{"formula": "barium lead oxide (Ba4PbO5)", "sg": "I4", "case": "+2% biaxial strain in the (001) plane", "xc": "DFT-PBEsol", "remark": "without LO-TO splitting", "ω_max(Γ) [cm⁻¹]": 365}
{"formula": "BaCdIn3", "sg": "I-4m2", "xc": "DFT-PBEsol", "remark": "without LO-TO splitting", "ω_max(Γ) [cm⁻¹]": 163}
{"formula": "Li-Ce-Bi compound Li3CeBi2", "sg": "P-3m1", "case": "+0.75% biaxial strain in the (10-10) plane", "xc": "DFT-PBEsol", "remark": "without LO-TO splitting", "ω_max(Γ) [cm⁻¹]": 366}
{"formula": "potassium indium oxide (KInO2)", "sg": "P63/mmc", "xc": "N12", "remark": "without LO-TO splitting", "ω_max(Γ) [cm⁻¹]": 504}
{"formula": "wurtzite InN", "sg": "P63mc", "xc": "AM05", "remark": "doubtful: the result may have an error that comes from the set-up or the analysis; without LO-TO splitting", "ω_max(Γ) [cm⁻¹]": 556, "measured": "InN (F-43m): highest zone-centre phonon = 457 cm⁻¹ (film, Raman scattering)"}
{"formula": "Ti-Co-Cu compound Ti3Co2Cu", "sg": "P-3m1", "xc": "DFT-PBEsol", "remark": "without LO-TO splitting", "ω_max(Γ) [cm⁻¹]": 287}
{"formula": "Nb-W-Al compound Nb3W2Al", "sg": "P4/mmm", "xc": "DFT-PBEsol", "remark": "without LO-TO splitting", "ω_max(Γ) [cm⁻¹]": 320}
{"formula": "cesium lithium bismuth bromide (CsLi2BiBr6)", "sg": "R-3", "case": "-1% biaxial strain in the (10-10) plane", "xc": "DFT-r2SCAN", "remark": "without LO-TO splitting", "ω_max(Γ) [cm⁻¹]": 249}